Within rMS-RPBEl, ordered Mg$_{0.5}$Cd$_{0.25}$Zn$_{0.25}$O (P$\bar{4}$m2) (ε$_{biax}$ = +3% in the (001) plane) is found to have a volume of 13.5 Å³ per atom.

Within r²SCAN, the cadmium bismuth arsenide CdBiAs (P3m1) is found to have a volume of 26.5 Å³ per atom.

Within r2SCAN+rVV10, intermetallic NbIr$_{2}$Al (Fm$\bar{3}$m) is found to have a volume of 15.2 Å³ per atom.

intermetallic Mg$_{3}$La (Pm$\bar{3}$m) was studied in r²SCAN, where its volume equals 28.2 Å³ per atom. As measured, Mg3La (Fm-3m) has a volume of 26.16 Å³/atom (diffraction).

Within PBEsol, intermetallic La$_{3}$RuZn$_{2}$ (P4/mmm) (ε$_{biax}$ = -2.4% in the (001) plane) is found to have a volume of 23.7 Å³ per atom.

ZrPb$_{2}$S$_{5}$Se (P3m1) was studied in LDA, where its volume equals 22.7 Å³ per atom.

BaSi2 (P4332) was studied in PET-OMat-S (machine-learned potential), where its volume equals 25.9 Å³ per atom. As measured, BaSi2 (P-3m1) has a volume of 25.20 Å³/atom (diffraction).

Within HSE06, cubic tungsten trioxide is found to have a volume of 13.5 Å³ per atom. When WO3 (P21/c) is measured, the volume is 13.24 Å³/atom (diffraction).